Calculated properties

Formula  Symmetry  System  Functional  Remark  Volume [Å³ per atom]  observed
magnesium zinc oxide MgZn3O4  Amm2, #38  -2% strain applied along the [100] axis  PET-OMAD-S (machine-learned potential)  -  12.3  -
Ti2CO2  I-4m2, #119  under an applied pressure of 6 GPa  MACE-MPA-0 (machine-learned potential)  -  11.7  -
Hg4SnGeSe8  C2, #5  -  PBE  -  29.2  -
cinnabar-type mercury telluride  -  -  LDA  doubtful  26.7  HgTe (F-43m): volume = 33.50 Å³/atom (diffraction)
vanadium niobium oxide VNbO4  Cmmm, #65  +2.4% biaxial strain parallel to (001)  MACE-MPA-0 (machine-learned potential)  -  12.0  -
sodium lithium copper sulfide NaLi2CuS2  P-6m2, #187  -  SevenNet-0 (machine-learned potential)  -  16.4  -
SnGeN2  R3m, #160  -  PBE  -  17.9  -
K2Se3  Cmc21  -  SevenNet-l3i5 (machine-learned potential)  -  32.2  volume = 30.89 Å³/atom (diffraction)
B2AlSb3  P3m1, #156  -  MACE-MPA-0 (machine-learned potential)  -  21.8  -
carbon dioxide  R32, #155  -  PBE  -  9.4  CO2 (Pa-3): volume = 14.82 Å³/atom (150 K, diffraction)
Zr2CSi  Pmmn  -  PBE  -  16.2  -
CuNiO2  P-4m2  -  PBEsol  -  10.1  -